Simulation summary

We ran DFT-HSE06 on Al4PtNi (space group #123) (superlattice, 1/1 stacking) and found that its mean atomic volume is 16.0 Å³ per atom.

When LaPtCu2 (space group R3m) is calculated with PET-OMat-S (machine-learned potential), the stiffness matrix element C44 is 22.76 GPa, the maximum zone-centre phonon frequency ω_max of the modelled cell is 209.3 cm⁻¹, the Poisson's ratio ν_H in the Hill approximation is 0.343, the polycrystalline longitudinal elastic wave velocity v_l is 3.495 km s⁻¹, the polycrystalline transverse sound velocity is 1.710 km s⁻¹ and the Debye temperature derived from elastic moduli is 211.6 K.

We ran DFT-HSE06 on cobalt monogermanide (space group #62) and found that its calculated electronic band gap is 0.00 eV. In the lab, CoGe (P213) shows a band gap of 0 eV (metallic, no gap).

When AgLi3H4Se2S2 (space group #1) (superlattice, 1/1 stacking) is calculated with DFT-PBEsol, the formation energy from the elements is -0.55 eV/atom.